Crystal; Symmetry; Case; measured; Method; Remark; Result
Zr2SrBaS6; P-6m2; -; -; PET-OMAD-S (machine-learned potential); -; volume 24 Å³/atom
double perovskite WCoBa2O6; -; ε_biax = -1.5% in the (001) plane; unstrained WCoBa2O6 (Fm-3m): volume = 13.30 Å³/atom (diffraction); PET-OMat-S (machine-learned potential); -; volume 14 Å³/atom
IrPtSi; F-43m; -; -; MACE-MPA-0 (machine-learned potential); -; lowest optical phonon at the zone centre (negative if imaginary) 177.4 cm⁻¹
PtCo5Pd2; P3m1; -; -; EAM (force field); -; "shear modulus (Hill average) 60.86 GPa; Young's modulus (Hill average) 165.8 GPa; elastic constant C11 283.8 GPa; elastic constant C12 176.1 GPa; elastic constant C13 142.3 GPa; elastic constant C33 315.6 GPa"
Ba2ScTaO6; Pmm2; -3% biaxial strain in the (010) plane; -; GGA-PBEsol; -; "energy relative to the unstrained cell 31.77 meV/atom; mean in-plane stress, positive in tension -12.98 GPa"
H2PbRu2As2O10; C2/m; -; -; GGA-PBE; not the ground state; net magnetic moment 0.1 μB/atom
MnFeC2O6; R-3; -; -; MACE-MPA-0 (machine-learned potential); -; elastic constant C44 28.02 GPa
Zr2PbBaO6; Amm2; 9 GPa; -; GGA-PBEsol; doubtful; hole mass (harmonic mean over directions) 1.569 m_e
SnMg2GeN4; Pc; -; -; GGA-PBE; -; calculated band gap 1.9 eV
Mo3Hf3C2N4; P-3m1; -; -; vdW-DF-C09; doubtful: it includes the strain energy of another functional's geometry; formation energy -0.8 eV/atom
Mn6InZnN2; P4/mmm; -; -; SevenNet-0 (machine-learned potential); -; elastic constant C44 40.88 GPa
CuPt-ordered In0.5Ga0.5Sb; R3m; 1 GPa; -; GGA-PBEsol; -; "lattice constant a 4.435 Å; lattice constant c 21.79 Å; density 5.745 g/cm³; mean distance to the nearest neighbour 2.675 Å; shortest distance from Ga to its first shell of neighbours 2.629 Å; longest distance from Ga to its first shell of neighbours 2.685 Å"
zinc-blende AlP; F-43m; -; band gap = 2.45 eV (zincblende, 298 K, indirect); GW (G₀W₀@PBE); -; calculated band gap 2.4 eV
FeAl; Pm-3m; +1% biaxial strain in the (110) plane; -; MEAM (force field); -; "energy relative to the unstrained cell 1.694 meV/atom; mean in-plane stress, positive in tension 2.131 GPa"
ScYN2; P4/mmm; -; -; PET-MAD-S 1.6 (machine-learned potential); -; formation energy -2.0 eV/atom
ordered PbS0.5Se0.5; Imma; -; PbS0.5Se0.5 (alloy, Fm-3m): band gap = 0.33 eV (300 K); GGA-PBE; -; calculated band gap 0.2 eV